Calculated properties

| compound | symmetry | system | measured | functional | remark | result |
|---|---|---|---|---|---|---|
| Ca2In | Pnma, orthorhombic | +2% isotropic strain within the (001) plane | Ca2In (Pnma): a = 7.275, b = 5.371, c = 9.99 Å (diffraction, on the paper's own axes) | GGA-PBEsol | - | lattice constant a 7.226 Å; lattice constant b 5.418 Å; lattice constant c 9.712 Å; density 3.406 g/cm³; mean distance to the nearest neighbour 3.226 Å; shortest distance from Ca to its first shell of neighbours 3.174 Å |
| HfTi3Ge2Si6 | P2 | +1.5% biaxial strain in the (001) plane | - | MACE-MPA-0 (machine-learned potential) | - | volume 15.5 Å³/atom |
| Fe3GaGeMn3 | P4mm, tetragonal | - | - | MACE-MPA-0 (machine-learned potential) | without LO-TO splitting | top optical phonon 231 cm-1 |
| O2PbZn | P4mm, tetragonal | -1% uniaxial deformation along [100] | - | rev-vdW-DF2 | doubtful | mean electron mass 0.71 m_e |
| AlNbO8Zr2 | I-4, tetragonal | -3% uniaxial deformation along [001] | - | CHGNet 0.3.0 (machine-learned potential) | - | volume 10.9 Å³/atom |
| F6MnNaV | P42nm, tetragonal | +1% isotropic strain within the (001) plane | - | r²SCAN | - | volume 12.8 Å³/atom |
| BiSbTe3 | - | 2D sheet, uniaxial strain ε_yy = +0.75%, y in-plane and ⊥ shortest lattice vector | - | PBE+D4 | - | energy relative to the unstrained cell 0.287 meV/atom; uniaxial stress, positive in tension 0.408 N/m |
| Cu2GaAlO4 | Pnnm | -3% biaxial strain in the (001) plane | - | GGA-PBEsol | doubtful | hole mass (harmonic mean over directions) 4.085 m_e |
| PtW3 | Pm-3m, cubic | - | - | SevenNet-l3i5 (machine-learned potential) | - | longitudinal speed of sound in a polycrystal 4.477 km/s; transverse speed of sound in a polycrystal 1.826 km/s; elastic Debye temperature 244.4 K |
| Si6TaVZr | P2, monoclinic | - | - | r²SCAN | - | energy of formation -0.43 eV/atom |
| beta-bismuth monoiodide | C2/m, monoclinic | initialized in form 1 of C2/m | band gap 0.09 eV (ARPES) | HSE06@PBE | - | calculated smallest direct gap 1.005 eV |
| perovskite lanthanum scandate | - | +3% uniaxial deformation along [100] | - | MACE-MPA-0 (machine-learned potential) | without LO-TO splitting | top optical phonon 610 cm-1 |
| Li3S2Se | P4/mmm, tetragonal | P = 15 GPa | - | r²SCAN | - | density of states within about 0.2 eV of the Fermi level 0.227 states/eV per atom |
| ZnGeTe2 | R-3m | - | - | DFT-LDA | - | bulk modulus 63 GPa |
| PtSe6SnZr | R3, rhombohedral | - | - | mBJ | - | hole mass (harmonic mean over directions) 0.469 m_e |
| ordered Zr0.5Hf0.5MoSi2 | Pmm2, orthorhombic | - | - | PET-OMat-S (machine-learned potential) | - | lowest optical phonon at the zone centre (negative if imaginary) 49.64 cm⁻¹ |
| germanium nitride (Ge3N4) | Fd-3m, cubic | in the unit cell of Si3N4 | - | GLLB-SC | - | mean electron mass 0.38 m_e |
| ZnSiPAs | R3m | - | - | PET-MAD-S 1.6 (machine-learned potential) | - | elastic constant C44 40.11 GPa; Poisson's ratio (Hill average) 0.271; longitudinal speed of sound in a polycrystal 5.522 km/s; transverse speed of sound in a polycrystal 3.095 km/s; elastic Debye temperature 375.3 K |
| AlCd | Pm-3m, cubic | - | - | GGA-PBEsol | - | calculated band gap 0.00 eV |
| ordered Hf0.5Ti0.5Si2 | Amm2, orthorhombic | -3% isotropic strain within the (001) plane | - | GGA-PBE | - | calculated band gap 0.00 eV |
| BiNa2O6V | R3, rhombohedral | in the unit cell of Na2BiNbO6 | - | HSE | - | calculated band gap 1.76 eV |
| CuAu-ordered GaP0.5As0.5 | - | - | - | GGA-PBEsol | - | lowest optical phonon at the zone centre (negative if imaginary) 85.29 cm⁻¹ |
| N3Nb2Ti | P-3m1, trigonal | - | - | GGA-PBE | - | density of states within about 0.2 eV of the Fermi level 0.425 states/eV per atom |
| AlInN3Sc | C2/m, monoclinic | - | - | vdW-DF2 | - | mean electron mass 0.21 m_e |
| C5Si4Zr | I-4, tetragonal | - | - | GFN1-xTB (tight binding) | doubtful | mean electron mass 3.67 m_e |
| strontium selenogallate (SrGa2Se4) | Cccm, orthorhombic | +2.4% isotropic strain within the (010) plane | - | r²SCAN | - | longest distance from Ga to its first shell of neighbours 2.454 Å; strain normal to the (010) plane -1.378 % |
| AsTe | P63/mmc, hexagonal | starting from the wurtzite structure | - | r2SCAN+D3(BJ) | - | calculated band gap 0.00 eV |
| ordered WSe1.75S0.25 | Cm, monoclinic | - | - | PBE+D3(BJ) | - | calculated smallest direct gap 1.200 eV |
| B2NP | Cm, monoclinic | -2.4% uniaxial deformation along [001] | - | r2SCAN+rVV10 | - | energy relative to the unstrained cell 7.949 meV/atom; uniaxial stress, positive in tension -10.29 GPa |
| HfTiMo2Si4 | Pm | - | - | PET-OMat-S (machine-learned potential) | - | bulk modulus 174 GPa |
| O6RuSnSr2 | C2/m, monoclinic | - | - | WC | - | net moment 0.20 μB/atom |
| C3VWZr | P3m1, trigonal | - | - | GGA-PBEsol | - | density of states within about 0.2 eV of the Fermi level 0.469 states/eV per atom |